| Compound | Space group | Theory | Remark | Result | observed |
|---|---|---|---|---|---|
| K2NpO4 | I4/mmm | DFT (r2SCAN) | - | largest atomic moment 0.93 μB; magnetisation 0.00 T; lead of parallel spins over the best other order -13 meV per magnetic atom | - |
| WGa₂₀Sc₁₁O₄₈ | F222 | DFT (r2SCAN) | the magnetic order is undecided | largest atomic moment 0.61 μB; magnetisation 0.01 T; lead of parallel spins over the best other order 0.0 meV per magnetic atom | - |
| V₆Fe₄Mg₃O₂₄ | P1̄ | DFT (r2SCAN) | - | largest atomic moment 3.83 μB; magnetisation 0.00 T; lead of parallel spins over the best other order -22 meV per magnetic atom | - |
| TiMnSe₄ | P2/m | r²SCAN+U+rVV10 | - | largest atomic moment 3.74 μB; magnetisation 0.27 T; size of the spin polarisation at Fermi level 68 %; lead of parallel spins over the best other order 20 meV per magnetic atom | - |
| V₃Ti | Fm3̄m | DFT (r2SCAN) | - | largest atomic moment 1.71 μB; magnetisation 0.17 T; size of the spin polarisation at Fermi level 3 % | - |
| Fe13Si2 | P-1 | DFT (r2SCAN) | - | largest atomic moment 2.75 μB; magnetisation 2.19 T; size of the spin polarisation at Fermi level 30 %; lead of parallel spins over the best other order 55 meV per magnetic atom | - |
| MoY₈Si₇O₂₈ | Cm | r²SCAN0 | the magnetic order is undecided | largest atomic moment 0.94 μB; magnetisation 0.04 T | - |
| In₅CuO₈ | F4̄3m | r²SCAN+rVV10 | the magnetic order is undecided | largest atomic moment 0.20 μB; magnetisation 0.01 T; size of the spin polarisation at Fermi level 90 %; lead of parallel spins over the best other order 2 meV per magnetic atom | - |
| NbWSe4 | Pm | r²SCAN+rVV10 | - | largest atomic moment 0.24 μB; magnetisation 0.00 T; size of the spin polarisation at Fermi level 0.00 %; lead of parallel spins over the best other order -7 meV per magnetic atom | - |
| Ta2Mn3Ir | R-3m | DFT (r2SCAN) | - | largest atomic moment 2.94 μB; magnetisation 0.00 T; size of the spin polarisation at Fermi level 0.00 %; lead of parallel spins over the best other order -63 meV per magnetic atom | - |
| Ga₃Hf₅ | P6₃/mcm | DFT (r2SCAN) | - | largest atomic moment 0.16 μB; magnetisation 0.06 T; size of the spin polarisation at Fermi level 0.00 %; lead of parallel spins over the best other order 5 meV per magnetic atom | - |
| V₃RhIn₁₂O₂₈ | P1 | DFT (r2SCAN) | - | largest atomic moment 0.79 μB; magnetisation 0.00 T; lead of parallel spins over the best other order -4 meV per magnetic atom | - |
| Zr₇RhSr₈O₂₄ | P1̄ | r²SCAN0 | the magnetic order is undecided | largest atomic moment 0.61 μB; magnetisation 0.02 T | - |
| Au₁₆MoY₁₅ | Fm3̄m | DFT (r2SCAN) | - | largest atomic moment 2.89 μB; magnetisation 0.04 T; size of the spin polarisation at Fermi level 7 %; lead of parallel spins over the best other order 6 meV per magnetic atom | - |
| Ni₃MnGe₂ | P2₁/m | DFT (r2SCAN) | - | largest atomic moment 3.62 μB; magnetisation 0.00 T; size of the spin polarisation at Fermi level 0.00 %; lead of parallel spins over the best other order -9 meV per magnetic atom | - |
| Ga₇Mn₉ | P4mm | DFT (r2SCAN) | - | largest atomic moment 3.68 μB; magnetisation 0.22 T; size of the spin polarisation at Fermi level 13 %; lead of parallel spins over the best other order -77 meV per magnetic atom | - |
| face-centered cubic Ni | - | r²SCAN+rVV10 | - | largest atomic moment 0.81 μB; magnetisation 0.83 T; size of the spin polarisation at Fermi level 76 %; lead of parallel spins over the best other order 92 meV per magnetic atom | ordered moment = 0.6 μB (fcc, for Ni, 0 K, neutron diffraction), saturation magnetisation = 0.61 T (fcc, 290 K) |
| HfV3O9 | P21/c | r²SCAN+U | - | largest atomic moment 0.68 μB; magnetisation 0.00 T; lead of parallel spins over the best other order -1 meV per magnetic atom | - |
| V₂CuO₆ | P1̄ | DFT (r2SCAN) | the magnetic order is undecided | largest atomic moment 0.65 μB; magnetisation 0.11 T; lead of parallel spins over the best other order 0.0 meV per magnetic atom | ordered moment = 0.72 μB (triclinic, for Cu, 0 K, powder neutron diffraction with NMR extrapolation) |
| SrV6O11 | Ama2 | r²SCAN+U | - | largest atomic moment 1.44 μB; magnetisation 0.37 T; lead of parallel spins over the best other order -13 meV per magnetic atom | - |
| Os₇Mn₂ | P3̄m1 | DFT (r2SCAN) | - | largest atomic moment 2.45 μB; magnetisation 0.27 T; size of the spin polarisation at Fermi level 32 %; lead of parallel spins over the best other order 16 meV per magnetic atom | - |
| Ga₃Ni₇ | C2/m | DFT (r2SCAN) | the magnetic order is undecided | largest atomic moment 0.25 μB; magnetisation 0.00 T; size of the spin polarisation at Fermi level 0.00 %; lead of parallel spins over the best other order -3 meV per magnetic atom | - |
| Cr₈Sc₇LaTe₈O₄₈ | P1̄ | hybrid DFT (HSE06) | - | largest atomic moment 2.42 μB; magnetisation 0.00 T; lead of parallel spins over the best other order -5 meV per magnetic atom | - |
| RhHg₃Mg₈S₁₂ | P1 | DFT (r2SCAN) | - | largest atomic moment 1.71 μB; magnetisation 0.00 T; lead of parallel spins over the best other order -12 meV per magnetic atom | - |
| Fe2HfAl | Fm-3m | DFT (r2SCAN) | - | largest atomic moment 2.22 μB; magnetisation 0.00 T; size of the spin polarisation at Fermi level 0.00 %; lead of parallel spins over the best other order -46 meV per magnetic atom | - |
| SmLu3 | P63/mmc | DFT (r2SCAN) | 4f moments left out; the magnetic order is undecided | largest atomic moment 0.32 μB; magnetisation 0.20 T; size of the spin polarisation at Fermi level 15 %; lead of parallel spins over the best other order 4 meV per magnetic atom | - |
| Fe2Co2In | R-3m | DFT (r2SCAN) | - | largest atomic moment 2.98 μB; magnetisation 1.62 T; size of the spin polarisation at Fermi level 48 %; lead of parallel spins over the best other order 108 meV per magnetic atom | - |
| Ni₆GeO₈ | Fm3̄m | r²SCAN+U | - | largest atomic moment 1.67 μB; magnetisation 0.00 T; lead of parallel spins over the best other order -99 meV per magnetic atom | - |
| RhIn₂₄Si₂₃O₇₂ | C2 | DFT (r2SCAN) | the magnetic order is undecided | largest atomic moment 0.51 μB; magnetisation 0.01 T | - |
| MoScO₄ | P2/c | r²SCAN+U | - | largest atomic moment 0.50 μB; magnetisation 0.00 T; lead of parallel spins over the best other order -10 meV per magnetic atom | - |
| CuBa₄ | C2/m | r²SCAN+rVV10 | the magnetic order is undecided | largest atomic moment 0.11 μB; magnetisation 0.01 T; size of the spin polarisation at Fermi level 0.00 % | - |
| Al₄Y₃ | Immm | DFT-PBEsol | the magnetic order is undecided | largest atomic moment 0.12 μB; magnetisation 0.05 T; size of the spin polarisation at Fermi level 22 %; lead of parallel spins over the best other order 2 meV per magnetic atom | - |